aluminum indium arsenide (AlIn3As4) in P-43m, No. 215; WC; calculated band-gap energy: 0.18 eV
SnSSe in P-3m1, No. 164, at 2 GPa; HSE06@PBE; calculated band-gap energy: 1.12 eV; vs experimental value: SnSSe (alloy, P-3m1): band gap = 1.59 eV (nanostructure, diffuse reflectance)
C15 YIr2 in Fd-3m, No. 227, +1% biaxial (001) strain at constant perpendicular cell length; PBE+rVV10L; calculated band-gap energy: 0.00 eV; vs experimental value: unstrained YIr2 (Fd-3m): band gap = 0 eV (a metal, no gap)
zirconium cobalt nickel silicide (Zr4CoNi3Si4) in Pm, No. 6, keeping the Ti4CoNi3Si4 lattice; WC; calculated band-gap energy: 0.00 eV
ZrGeSi2O8 in Cmm2, No. 35; HSE06; calculated band-gap energy: 4.34 eV
indium gallium telluride (InGa3Te4) in P3m1, No. 156, +1.5% strain applied along the [1-100] axis; HSE06@PBE; calculated band-gap energy: 0.55 eV
HfPbSi2O8 in Pmmm, No. 47, at 7.5 GPa; LDA; calculated band-gap energy: 0.32 eV
PbCuOF in P4/nmm, No. 129; PBE; calculated band-gap energy: 0.26 eV
cadmium zinc tin oxide (CdZnSnO4) in Imma, No. 74, -3% strain applied along the [100] axis; PBEsol; calculated band-gap energy: 0.46 eV
Pd-Pt-Ni compound PdPt2Ni2 in Imm2, No. 44, keeping the CoPt2Ni2 lattice; r2SCAN+rVV10; calculated band-gap energy: 0.00 eV
barium hafnium lead oxide (Ba2HfPbO6) in P4/mmm, No. 123, at 2.5 GPa; LDA; calculated band-gap energy: 0.53 eV
Ge2HfTiO6 in Fm-3m, on the lattice of Sn2HfTiO6; HSE06; calculated band-gap energy: 2.76 eV
magnesium tin sulfide (MgSnS2), two-dimensional structure; HSE06@PBE; calculated band-gap energy: 2.24 eV
ZrS2 (zirconium disulphide) in Pca21, No. 29; HSE06; calculated band-gap energy: 1.67 eV; vs experimental value: ZrS2 (1T, P-3m1): band gap = 1.7 eV
coesite (silicon(IV) oxide); r2SCAN+D3(BJ); calculated band-gap energy: 6.52 eV; vs experimental value: SiO2 (amorphous, fused silica): band gap = 9.0 eV (298 K)
Co-Pd compound CoPd in R-3m, No. 166, at 3 GPa; PBEsol; calculated band-gap energy: 0.00 eV; vs experimental value: Pd0.5Co0.5 (alloy) at ambient pressure: band gap = 0 eV (metallic, no gap)